Calculations on tetragonal Cs2 F5 Mo1 [P4/mmm] ((001) plane strained biaxially by +1.5%, remaining dimensions unchanged) with r2SCANh (remark: not the ground state) yield a maximum site-projected spin moment of 2.578 μ_B.
Calculations on trigonal As2 Cu2 Eu1 Sr1 [P-3m1] with hybrid DFT (HSE06) yield a maximum site-projected spin moment of 6.972 μ_B.
Calculations on cubic Al1 Co1 Mn2 [F-43m] (uniaxial strain ∥ [001]: +1%, transverse dimensions constant) with DFT (PBEsol) (remark: doubtful) yield a maximum site-projected spin moment of 2.440 μ_B, a total energy per atom referenced to zero strain of 0.968 meV/atom and an applied uniaxial stress (σ > 0 for tension) of 2.722 GPa.
Calculations on monoclinic lithium iron(III) oxide (LiFeO2) [C2/m] with hybrid DFT (HSE06) yield a maximum site-projected spin moment of 4.159 μ_B. When LiFeO2 (tetragonal, I41/amd) is measured, the ordered moment is 4.5 μB (for Fe, 77 K).
With optB88-vdW+U, we obtain for Gd3Cu2AgO6 [C2/m] a maximum site-projected spin moment of 6.831 μ_B.
Calculations on trigonal O6 Pb1 Ru1 Te1 [P312] (biaxially strained by -1% in the (0001) plane) with SOGGA yield a maximum site-projected spin moment of 1.381 μ_B, a total energy per atom referenced to zero strain of 2.475 meV/atom and an average in-plane normal stress (+ tensile, − compressive) of -2.666 GPa.
With DFT (PBEsol), we obtain for trigonal Ca1 O6 Os1 Ru1 [P312] (at the lattice parameters of SrOsRuO6) (remark: doubtful) a maximum site-projected spin moment of 0.869 μ_B.
With DFT (r2SCAN), we obtain for rhombohedral Ni2 O6 Sb1 Sc1 [R3] (remark: not the ground state) a maximum site-projected spin moment of 1.677 μ_B. Experimentally, it has an ordered moment of 1.72 μB (for Ni, 4 K, neutron powder diffraction).
Calculations on MgVO2 [C2/m] (-1% uniaxial strain along [100]) with PBEsol+U yield a maximum site-projected spin moment of 2.595 μ_B.
Calculations on trigonal Ca1 F6 V1 Zn1 [P312] (biaxially strained by +3.6% in the (0001) plane) with AM05 yield a maximum site-projected spin moment of 2.697 μ_B, a total energy per atom referenced to zero strain of 9.653 meV/atom and an average in-plane normal stress (+ tensile, − compressive) of 3.209 GPa.
Calculations on rhombohedral F6 Ga1 V1 [R-3] with MS2 yield a maximum site-projected spin moment of 1.817 μ_B.
With hybrid DFT (HSE06), we obtain for rhombohedral Fe1 K1 O6 Sc2 [R-3] (at the lattice parameters of KLa2FeO6) a maximum site-projected spin moment of 2.918 μ_B.
Calculations on Gd3RbNa2S6 [C2/m] with AM05+U yield a maximum site-projected spin moment of 6.880 μ_B.
With B1WC, we obtain for rhombohedral Cs1 F6 Fe1 [R-3m] (at the lattice parameters of CsOsF6) a maximum site-projected spin moment of 2.528 μ_B.
Calculations on monoclinic Cl4 Mo1 O1 Tl1 [C2] with hybrid DFT (HSE06) yield a maximum site-projected spin moment of 0.486 μ_B.
Calculations on rhombohedral Mo1 O6 Ti1 V2 [R3] ((11-20) plane strained biaxially by +2.4%, remaining dimensions unchanged) with hybrid DFT (HSE06) (remark: doubtful) yield a maximum site-projected spin moment of 2.277 μ_B.